How well do first-principles methods describe Rb2PdC2 (P-3m1)?

Band gap: calculated: GW (G0W0@LDA) 2.15 eV; hybrid DFT (HSE06) 2.42 eV; GW (G0W0@HSE06) 2.80 eV; evGW@r²SCAN 2.74 eV; DFT (PBEsol) 1.50 eV; DFT (PBE) 1.54 eV; r²SCAN+rVV10 1.70 eV; DFT (LDA) 1.51 eV; GLLB-SC 3.52 eV; GW (G0W0@PBE) 2.12 eV; revPBE 1.60 eV; PW91 1.54 eV; PBEsol+SOC 1.43 eV; DFT (r2SCAN) 1.69 eV | measured: 2.77 eV (optical gap, at the absorption edge's inflection point, at an unstated temperature, by diffuse reflectance, on a powder)
Lattice constant a: calculated: DFT (PBEsol) 5.338 Å; DFT (r2SCAN) 5.392 Å; hybrid DFT (HSE06) 5.421 Å; DFT (LDA) 5.208 Å; DFT (PBE) 5.456 Å | measured: 5.323 Å (4 K, neutron powder diffraction); 5.358 Å (diffraction)
Highest zone-center phonon (calculated without LO-TO splitting): calculated: PET-OMAD-S (machine-learned potential) 1812 cm⁻¹; DFT (PBE) 1827 cm⁻¹; DFT (LDA) 1859 cm⁻¹; DFT (PBEsol) 1823 cm⁻¹; AM05 1817 cm⁻¹; DFT (r2SCAN) 1862 cm⁻¹ | measured: 1842 cm⁻¹ (powder, Raman)